Calculated properties

We ran DFT-HSE06 on the rubidium sodium magnesium phosphide RbNaMg2P2 [P4mm] and found that its calculated width of the largest electronic gap close to E_F is 1.944 eV and its calculated energy gap between occupied and unoccupied states is 1.944 eV.
When HgTeSe2 [C2/m] is calculated with MS0, the calculated width of the largest electronic gap close to E_F is 0.601 eV and the calculated energy gap between occupied and unoccupied states is 0.601 eV.
We ran DFT-HSE06 on La_Ba in barium strontium sulfide Ba2SrS3 [P-3m1] (on 1 of 18 sublattice sites) and found that its calculated width of the largest electronic gap close to E_F is 3.067 eV and its calculated energy gap between occupied and unoccupied states is 0.000 eV.
When v_Se (q = 0) (site 1 of 2) in a sheet of NbSe2I2 (cell size N_atoms = 30) is calculated with vdW-DF-cx, the calculated width of the largest electronic gap close to E_F is 1.146 eV and the calculated energy gap between occupied and unoccupied states is 1.146 eV.
When Al_Ge (site 3 of 3) in SnGe3O8 [Pmmm] (on 1 of 9 sublattice sites) is calculated with DFT-HSE06, the calculated width of the largest electronic gap close to E_F is 2.704 eV, the calculated energy gap between occupied and unoccupied states is 0.000 eV and the maximum local spin moment is 0.148 μB.
When K3PtH5 [P4/mbm] is calculated with DFT-r2SCAN, the calculated width of the largest electronic gap close to E_F is 3.470 eV and the calculated energy gap between occupied and unoccupied states is 3.470 eV.
We ran DFT-HSE06 on Se substituting for O (site 2 of 2) in BiPO4 [Cmcm] (6.25% Se) and found that its calculated width of the largest electronic gap close to E_F is 4.462 eV and its calculated energy gap between occupied and unoccupied states is 4.462 eV. Experimentally, undoped BiPO4 (P21/c) has a band gap of 3.92 eV (powder, diffuse reflectance).
When a neutral Te interstitial in MgCd5S4Te2 [Cm] (36-atom cell) is calculated with DFT-HSE06, the calculated width of the largest electronic gap close to E_F is 1.628 eV and the calculated energy gap between occupied and unoccupied states is 1.628 eV.
We ran DFT-HSE06 on Ra2AuInO4 [P4/mmm] and found that its calculated width of the largest electronic gap close to E_F is 2.612 eV and its calculated energy gap between occupied and unoccupied states is 2.612 eV.
We ran AM05 on CdIn2SeTe3 [P1] and found that its calculated width of the largest electronic gap close to E_F is 0.855 eV and its calculated energy gap between occupied and unoccupied states is 0.855 eV.
We ran DFT (LDA) on Mn substituting for Si in Si2CN4 [Aea2] (12.5% Mn) (remark: doubtful) and found that its calculated width of the largest electronic gap close to E_F is 1.423 eV.
We ran DSH on Ag_Cu in copper niobium oxide CuNbO3 [P-1] (on 1 of 6 sublattice sites) and found that its calculated width of the largest electronic gap close to E_F is 2.983 eV and its calculated energy gap between occupied and unoccupied states is 2.983 eV. Experiment gives undoped CuNbO3 (C2/m) a band gap of 2.0 eV (approximate value).